Simulation summary

- cubic Ca3Ir4Si4 (space group I-43m): PBE ΔH_f -0.87 eV per atom
- tetragonal LiNiSi (space group P4/nmm): r2SCAN ρ 3.58 g/cm^3, energy relative to the most stable decomposition products 77 meV atom⁻¹, cohesive energy 4.00 eV per atom, electronic DOS g(E_F) 0.36 per eV per atom
- LuPdAs (space group P-62m): r2SCAN ρ 10.73 g/cm^3, cohesive energy 5.00 eV per atom, electronic DOS g(E_F) 0.106 per eV per atom
- rhombohedral CsK(ClO4)2 (space group R-3m): r2SCAN+rVV10 ΔH_f -0.81 eV per atom
- cubic CsAlTiO4 (space group F-43m), temperature: 1200: PET-MAD corrected by r2SCAN, by classical dynamics at 300 K linear thermal expansion coefficient at 300 K from molecular dynamics with a DFT-corrected potential -2.4 ppm/K
- orthorhombic HgBrCl (space group Pnma): r2SCAN+D4 ρ 5.86 g/cm^3, energy relative to the most stable decomposition products 9 meV atom⁻¹; vs experimental value: HgBrCl (phase not stated): density = 5.72 g/cm³
- LuScSi2O7 (space group C2): r2SCAN computed energy band gap 5.27 eV
- tetragonal Ra2VSi2O7Br (space group P4bm): r2SCAN+U bulk elastic modulus 96 GPa
- tetragonal Mn2CoH5 (space group I4mm): a study of an altermagnet's splitting in HSE06 (with r2SCAN's k-mesh correction) average altermagnetic splitting ⟨ΔE⟩ from HSE06 0.065 eV
- tetragonal Cs5Co2F12 (space group P4/m): r2SCAN+U cell volume per atom 20.0 Å³ per atom
- monoclinic NaPr2OsO6 (space group P21/c): a test of r2SCAN's magnetic order (no splitting calculated) average altermagnetic splitting ⟨ΔE⟩ from HSE06 0.000 eV
- CdTe (cadmium telluride): the RPA on the volume (on PBEsol's orbitals) RPA atomic volume 34.05 Å³ per atom; vs experimental value: volume = 34.01 Å³/atom (diffraction)
- cubic Ti6Ni16Ge7 (space group Fm-3m): r2SCAN ΔH_f -0.50 eV per atom
- huntite-type gadolinium iron borate: r2SCAN+U net magnetization 0.00 μB per atom
- orthorhombic BaCoO3 (barium cobaltite) (space group Pbcm): r2SCAN+U largest site-resolved magnetic moment 2.85 μB, magnetisation μ_0M 0.00 T, magnetic energy difference ΔE = E_other − E_FM (lowest-energy other order) -227 meV per magnetic atom; vs experimental value: BaCoO3 (hexagonal, chains of face-sharing CoO6 octahedra, P63/mmc): ordered moment = 0.53 μB (for Co, neutron powder diffraction)
- tetragonal ZrTi2Zn2 (space group I4/mmm): r2SCAN ρ 6.23 g/cm^3, energy relative to the most stable decomposition products 5 meV atom⁻¹, cohesive energy 3.83 eV per atom, electronic DOS g(E_F) 0.69 per eV per atom
- rhombohedral Sc2AlCrO6 (space group R3): r2SCAN+U largest site-resolved magnetic moment 2.38 μB, magnetisation μ_0M 0.00 T, magnetic energy difference ΔE = E_other − E_FM (lowest-energy other order) -4 meV per magnetic atom
- Sr3GeO4(O2) (space group P-42m): HSE06 computed E_g (direct) 3.98 eV, ρ 4.44 g/cm^3, energy relative to the most stable decomposition products 168 meV atom⁻¹
- BeSiF6 (space group R-3): r2SCAN net magnetization 0.00 μB per atom
- monoclinic CH3SBr (space group P21): r2SCAN+D4 cell volume per atom 15.2 Å³ per atom
- tetragonal SrGdNiO4 (space group I4mm): r2SCAN cell volume per atom 12.2 Å³ per atom
- monoclinic Na3BiO4 (space group P2/c): r2SCAN modulus of elasticity in shear 45.1 GPa, Young's modulus E 111 GPa
- MgPd2Ag (space group I4/mmm): r2SCAN ΔH_f -0.44 eV per atom
- ZnHfN2 (space group P63mc): r2SCAN electronic part of the relative permittivity at the r²SCAN level 7.40